Calculated properties

W2Ru5Ni intermetallic in Amm2, +2% biaxial strain in the (001) plane, other dimensions held / r²SCAN+SOC / calculated Eg: 0.0 eV
indium monobismuthide in P4/mmm / TASK / DOS near EF (about ±0.2 eV): 0.500 states/eV per atom
Sc4Co2Cu in R-3m / r²SCAN+rVV10 (remark: doubtful: it includes the strain energy of another functional's geometry) / E_f: -0.2 eV per atom
Zr2PtPd intermetallic in P2_1/m / DFT (PBEsol) / E_f: -0.9 eV per atom
Pt4AuNi5 intermetallic in P4/mmm / DFT (LDA) (remark: doubtful) / Voigt–Reuss–Hill shear modulus: 93.19 GPa / Young's modulus (Voigt–Reuss–Hill average): 248.6 GPa / C11: 406.9 GPa / C12: 178.1 GPa / C13: 204.8 GPa / C33: 282.1 GPa
RbKNb2O6 (rubidium potassium niobium oxide) in Amm2 / MS0 / average volume per atom: 14 Å^3/atom
LaPtAlO6 (lanthanum platinum aluminum oxide) in P312, -2% biaxial strain in the (10-10) plane / DFT (r2SCAN) / average volume per atom: 13 Å^3/atom
CoNi2Hg intermetallic in P4/mmm, on the lattice of CoNi2Zn / DFT (PBEsol) / nearest-neighbor distance averaged over all atoms: 2.375 Å / mean Hg-site bond distance (CN = 12): 2.601 Å
KH2PO3Se in Cm, +1.2% shear strain between [100] and [010] / DFT (r2SCAN) / strain energy Es: 0.151 meV/atom / stress in shear: 0.281 GPa
H4Pb2CuO4Br2 in P4mm, on the lattice of H4Pb2CuO4Cl2 / TASK / net magnetization: 0.1 μB/atom
Zn5CdGeO8 in Immm / hybrid DFT (HSE06) / calculated Eg: 2.4 eV
P2Se3S in Cm / r²SCAN+D3(BJ) / E_f: 0.0 eV per atom
NiFe3O6 in Cmmm / vdW-DF (remark: not the ground state; doubtful: the cell isn't fully relaxed) / average volume per atom: 10 Å^3/atom
Mn5CuGe2 (manganese copper germanide) in Amm2, -1% uniaxial strain along [010] / DFT (PBEsol) / DOS near EF (about ±0.2 eV): 0.834 states/eV per atom / spin polarization near the Fermi level: 31.43 % / maximum site-projected spin moment: 1.921 μB / strain energy Es: 0.859 meV/atom / σ_uniaxial (tensile > 0): -2.327 GPa
KCoF3 in P4/mmm / DFT (r2SCAN) / average volume per atom: 13 Å^3/atom [experiment: KCoF3 (Pm-3m): volume 13.49 Å³/atom (diffraction)]
Ca2N2Br in C2/c / PET-MAD-S 1.6 (machine-learned potential) / compression modulus: 47 GPa